First-principles data

| compound | space group | case | functional | remark | calculated energy band gap [eV] | lab value |
|---|---|---|---|---|---|---|
| Cd3ZnS4 | P-43m | at 3 GPa | B3LYP | - | 2.76 | - |
| Mg3Mn3Se4Te2 | P3m1 | +1% biaxial strain in the (0001) plane | r2SCAN meta-GGA | not the ground state | 0.89 | - |
| Hf2SnS4Se2 | P3m1 | - | HSE06+D3(BJ) | - | 1.21 | - |
| BaSrCl4 | P4/mmm | 1 + 1 superlattice | HSE06 hybrid DFT | - | 6.37 | - |
| BaZrO3 | I4/mcm | - | AM05 | - | 3.25 | BaZrO3 (Pm-3m): band gap 5.1 eV (powder, UV-vis diffuse reflectance) |
| CaGe4O9 | C2 | -0.5% biaxial strain in the (010) plane | PBE0-1/3 | - | 6.81 | - |
| AgAlSe2 | P42/m | - | MS2 | - | 2.75 | AgAlSe2 (I-42d): band gap 2.55 eV |
| Sr2Cu2SSeF2 | P4mm | - | HSE06 hybrid DFT | - | 2.69 | - |
| MgCu2SiSe4 | Pmn21 | +4.5% shear strain between [010] and [100] | DFT (PBEsol) | - | 0.84 | - |
| RbAcTe2 | P63/mmc | on the lattice of CsAcTe2 | HSE06 hybrid DFT | - | 2.67 | - |
| Ga3NSb2 | Pmm2 | on the lattice of Ga3NAs2 | HSE06 hybrid DFT | - | 0.00 | - |
| Sc3TiSn2N2 | P3m1 | - | HSE12 | - | 0.00 | - |